According to r²SCAN, Hf3TaN2 [Cmcm] has a volume per atom of 14.8 Å^3/atom.
According to r²SCAN, monoclinic Zn2Al3 [C2/m] has a volume per atom of 15.7 Å^3/atom.
According to r2SCAN+rVV10, trigonal Ba2OBrF [P3m1] has a volume per atom of 26.0 Å^3/atom.
At the r2SCAN+rVV10 level, monoclinic TlPaBr6 [C2/m] shows a volume per atom of 36.6 Å^3/atom.
At the r2SCAN+rVV10 level, tetragonal Th5GeSb4 [I4/m] shows a volume per atom of 31.2 Å^3/atom.
According to r²SCAN, monoclinic WP4 [C2/c] has a volume per atom of 16.3 Å^3/atom.
At the r²SCAN level, HfNbN2 [Pbcm] shows a volume per atom of 11.1 Å^3/atom.
At the r²SCAN level, YbFeNiGe2 [I-4m2] shows a volume per atom of 16.3 Å^3/atom.
At the r²SCAN level, orthorhombic CoSeS [Pmn2_1] shows a volume per atom of 15.9 Å^3/atom.
According to r2SCAN+U, monoclinic BaCo(PO4)2 [C2/m] has a volume per atom of 12.7 Å^3/atom.
According to r²SCAN, rhombohedral RaAmO3 [R-3c] has a volume per atom of 17.3 Å^3/atom.
At the r²SCAN level, Cs3PO3S [P21/m] shows a volume per atom of 24.8 Å^3/atom.
According to r2SCAN+rVV10, MnNpSn2S5 [Cmc21] has a volume per atom of 24.5 Å^3/atom.
According to r2SCAN+U, MgMnO2 [Fd-3m] has a volume per atom of 10.2 Å^3/atom.
At the r2SCAN+rVV10 level, triclinic C5H5O3N [P-1] shows a volume per atom of 9.0 Å^3/atom. Measurements on it find a volume of 10.03 Å³/atom (293 K, diffraction).
At the r2SCAN+rVV10 level, rhombohedral KAg2YCl6 [R3] shows a volume per atom of 26.6 Å^3/atom.
According to r²SCAN, SrPdAgAs2 [P4/nmm] has a volume per atom of 21.1 Å^3/atom.
At the r2SCAN+rVV10 level, monoclinic C3H9Al3NO14P3 [Cc] shows a volume per atom of 10.3 Å^3/atom. Measurements on C3H9Al3NO14P3 (Cc) find a volume of 10.52 Å³/atom (diffraction).
According to r²SCAN, tetragonal MgAu6Sb [P4/mmm] has a volume per atom of 18.5 Å^3/atom.
According to r²SCAN, BaMgAgAl [R3m] has a volume per atom of 29.6 Å^3/atom.
According to r²SCAN, tetragonal BaBi2Al4O12 [I4/m] has a volume per atom of 11.9 Å^3/atom.
According to r2SCAN+rVV10, orthorhombic RbCuSe4 [P2_12_12_1] has a volume per atom of 26.5 Å^3/atom.
According to r²SCAN, RhIrAs6 [C2/m] has a volume per atom of 19.2 Å^3/atom.
At the r2SCAN+U level, monoclinic molybdenum tris(metaphosphate) [Cc] shows a volume per atom of 13.1 Å^3/atom. Experiment gives it a volume of 12.89 Å³/atom (diffraction).